With r2SCAN+U, we obtain for Fe2WO6 (No. 136) a volume per atom of 10.7 Å³ per atom. Experimentally, Fe2WO6 (Pbcn) has a volume of 10.59 Å³/atom (diffraction).
Calculations on K3Nb3O6(BO3)2 (P31m) with DFT-r2SCAN yield a volume per atom of 13.3 Å³ per atom. Experiment gives it a volume of 13.16 Å³/atom (diffraction).
With r2SCAN+D4, we obtain for Ge2TeI2 (No. 166) a volume per atom of 32.2 Å³ per atom.
Calculations on Hf2CN (No. 123) with DFT-r2SCAN yield a volume per atom of 12.0 Å³ per atom.
With DFT-r2SCAN, we obtain for ZnAl (No. 194) a volume per atom of 15.1 Å³ per atom.
Calculations on TiNbTe3 (No. 8) with r2SCAN+rVV10 yield a volume per atom of 25.5 Å³ per atom.
With DFT-r2SCAN, we obtain for Ba2SrOs3Ir3B6 (I-4m2) a volume per atom of 17.7 Å³ per atom.
With DFT-PBEsol, we obtain for Ir2Be3 (No. 139) a volume per atom of 10.2 Å³ per atom.
With DFT-r2SCAN, we obtain for TiIr (No. 65) a volume per atom of 14.8 Å³ per atom. When TiIr (P4/mmm) is measured, the volume is 15.21 Å³/atom (diffraction).
Calculations on BeSiSb2 (Pna21) with DFT-r2SCAN yield a volume per atom of 24.6 Å³ per atom.
Calculations on Bi2PdO4 (No. 130) with DFT-PBEsol yield a volume per atom of 15.5 Å³ per atom. Experimentally, it has a volume of 15.68 Å³/atom (diffraction).
Calculations on SrAl2GeO6 (No. 148) with DFT-r2SCAN yield a volume per atom of 12.3 Å³ per atom.
Calculations on Ti6W3Hg (No. 160) with r2SCAN+rVV10 yield a volume per atom of 16.3 Å³ per atom.
With r2SCAN+rVV10, we obtain for silicon monotelluride (SiTe) (No. 198) a volume per atom of 25.1 Å³ per atom.
Calculations on ThMg3Ru4 (No. 166) with DFT-r2SCAN yield a volume per atom of 16.4 Å³ per atom.
With r2SCAN+U, we obtain for LiTiO2 (Fddd) a volume per atom of 9.1 Å³ per atom.